When a neutral Se vacancy in 2H-WSe2 (P63/mmc) (24-atom cell) is calculated with r2SCANh, the theoretical largest energy gap near the Fermi level is 1.112 eV and the theoretical HOMO-LUMO gap is 1.112 eV. In experiments on undoped WSe2 (2H, P63/mmc), the band gap is 1.2 eV.
When N substituting for C in Hf2CO (R-3m) (14.3% N) is calculated with DFT-PBEsol, the lattice parameter a is 3.217 Å, the lattice parameter c is 15.81 Å, the average bond length at the dopant site (6 nearest neighbors) is 2.217 Å and the relative change in volume per atom is -0.621 %.
When the anosovite-type tantalum(V) nitride(001) surface (10.3 Å film) is calculated with DFT-PBE, the electron affinity χ is 3.59 eV.
We ran DFT-PBEsol on a sheet of FeCoTe2 (under +0.75% of biaxial strain in its plane) (remark: doubtful) and found that its electronic density of states near the Fermi level (within about 0.4 eV) is 0.854 states/eV per atom.
When Sb_Se in tetragonal ordered SrSe0.5S0.5 (#123) (1 in 8) is calculated with DFT-PBE, the lattice parameter a is 4.399 Å, the lattice parameter c is 6.224 Å, the average bond length at the dopant site (6 nearest neighbors) is 3.198 Å and the relative change in volume per atom is 1.679 %.
We ran DFT-PBEsol on Sn_In (site 2 of 6) in monoclinic In6PAs3Sb2 (#8) (1 in 12) and found that its lattice parameter a is 5.798 Å, its lattice parameter b is 5.764 Å, its lattice parameter c is 17.57 Å, its average bond length at the dopant site (5 nearest neighbors) is 2.874 Å and its relative change in volume per atom is 0.774 %.
When an atomically thin sheet of 2H-tungsten ditelluride (#194) (4 layers) is calculated with rev-vdW-DF2, the mean nearest-neighbour distance is 2.742 Å, the thickness excluding van der Waals radii is 24.82 Å and the mean interlayer distance is 7.059 Å.
We ran DFT (r2SCAN) on a (010)-oriented surface of monoclinic Ru2PtNi intermetallic (#8) (6.6 Å film) and found that its work function Φ is 4.67 eV.
When a (100)-oriented surface of orthorhombic NiPdGe2 (nickel palladium germanide) (#31) (5.3 Å film) is calculated with PET-OMat-S (machine-learned potential), the surface energy is 1.04 J m-2.
When the (110) surface of NiSi2 (Fm-3m) (9.6 Å film) is calculated with DFT-PBE, the work function Φ is 4.75 eV. As measured, NiSi2 (Fm-3m) has a work function of 5.03 eV.
We ran DFT (r2SCAN) on the rhombohedral dicalcium nitride(11-20) surface (#166) (5.3 Å film) and found that its mean nearest-neighbour distance is 2.247 Å, its slab thickness between the outermost nuclei is 3.498 Å and its closest atom–atom distance is 2.192 Å.
When the α-quartz silica(0001) surface (9.1 Å film) is calculated with HSE06@PBE, the electron affinity χ is 4.12 eV. Experimentally, SiO2 (amorphous) has an electron affinity of 0.9 eV (300 K, approximate).
When the scheelite lanthanum niobate(001) surface (8.8 Å film) is calculated with PBE0@PBE, the valence band maximum below the vacuum level is 8.49 eV.
When the rhombohedral ordered GaP0.2As0.8(11-20) surface (#160) (7.9 Å film) is calculated with optB88-vdW, the valence band maximum below the vacuum level is 5.16 eV.
We ran EAM (force field) on tetragonal CuPtAl6 intermetallic (#123) and found that its alloy formation enthalpy from the Pm-3m parent compounds CuAl3 and PtAl3 is 2.976 meV/atom.
When the L12 FeNi3(111) surface (#221) (4.0 Å film) is calculated with DFT-PBEsol, the electronic density of states near the Fermi level (within about 0.2 eV) is 1.183 states/eV per atom, the spin polarisation near the Fermi level is -67.83 % and the maximum local spin moment is 2.852 μ_B.
We ran DFT-PBEsol on Co_Au in gold (12.5% Co) and found that its electronic density of states near the Fermi level (within about 0.4 eV) is 0.722 states/eV per atom, its spin polarisation near the Fermi level is -54.42 %, its M_tot per cell is 1.647 μ_B and its maximum local spin moment is 1.771 μ_B.
We ran PBE+D3(BJ) on neutral V_I in rocksalt rubidium iodide (32-atom cell, I-rich) (remark: doubtful: it includes the strain energy of another functional's geometry) and found that its formation energy is 4.18 eV.
We ran DFT-PBEsol on orthorhombic Mg3Ni18Pt2B6 (magnesium nickel platinum boride) (#42) (middle pair) and found that its d_min(Pt–Pt) is 3.658 Å.
When HfTiBr5Cl3 (P1) is calculated with PBE+D3(BJ), the density is 4.170 g cm⁻³, the mean nearest-neighbour distance is 2.417 Å, the lattice parameter a is 6.208 Å, the lattice parameter b is 6.358 Å, the lattice parameter c is 7.659 Å and the mean nearest-neighbor distance dNN(Cl) is 2.379 Å.
We ran DFT-PBE on Pb_Al (3-fold site) in trigonal Al2NP (#156) (1 in 18) and found that its lattice parameter a is 3.520 Å, its lattice parameter c is 5.875 Å, its average bond length at the dopant site (3 nearest neighbors) is 2.587 Å and its relative change in volume per atom is 3.356 %.
When trigonal LuSc2N3 (lutetium scandium nitride) (#164) is calculated with MACE-MPA-0 (machine-learned potential), the formation energy from the elements is -1.94 eV/atom.
We ran DFT-PBE on orthorhombic TiTa2Ge2Si4 (#21) and found that its electronic density of states near the Fermi level (within about 0.4 eV) is 0.286 states/eV per atom and its alloy formation enthalpy from the C222 parent compounds Ta3Ge2Si4 and Ti3Ge2Si4 is -27.00 meV/atom.
We ran DFT-PBEsol on neutral V_Zn (site 1 of 2) in tetragonal ordered Hg0.25Zn0.75S (#115) (under +1.2% of biaxial strain in the (001) plane (on the ordered crystal's own axes), 32-atom cell, from the pure elements) and found that its formation energy is 3.80 eV.